Calculated properties

WC gives AlBN2 [P3m1] (at 10 GPa) a calculated lowest direct band-gap energy E_dir of 5.273 eV.

r²SCAN+D3(BJ) predicts that W4S5Se3 [P3m1, trigonal] (1 GPa) has a calculated lowest direct band-gap energy E_dir of 0.775 eV.

HSE03 gives chalcopyrite BeGeN2 ((001) in-plane biaxial strain of +0.8%) a calculated lowest direct band-gap energy E_dir of 4.228 eV. When unstrained BeGeN2 (Pmc21) is measured, the band gap is 4.9 eV (powder, diffuse reflectance).

TASK gives zinc-blende magnesium selenide (sheared by +3.6% between the [001] and [110] axes) a calculated lowest direct band-gap energy E_dir of 4.953 eV. Measurements on unstrained MgSe (zinc blende, F-43m) find a band gap of 4.05 eV (300 K).

HSE06 predicts that Al2CaTe4 [P4/nbm, tetragonal] ((001) in-plane biaxial strain of +0.5%) has a calculated lowest direct band-gap energy E_dir of 2.037 eV.

HISS predicts that yttrium orthotantalate (YTaO4) [P4/nbm, tetragonal] has a calculated lowest direct band-gap energy E_dir of 6.855 eV. In experiments on YTaO4 (C2/c), the optical gap is 5.0 eV (single crystal, absorption edge from Tauc plots of polarized transmittance).

HSE06 gives NbLaBa2O6 [C2/m, monoclinic] (uniaxial [100] strain of +1%) a calculated lowest direct band-gap energy E_dir of 4.695 eV, an E(ε) − E(0) of 0.787 meV per atom and a uniaxial stress σ (positive in tension) of 1.563 GPa.

TASK gives wurtzite ZnTe [P63mc] a calculated lowest direct band-gap energy E_dir of 2.651 eV. Measurements on ZnTe (P63mc) find a band gap of 2.3 eV (nanostructure, micro-photoluminescence of single nanowires at room temperature).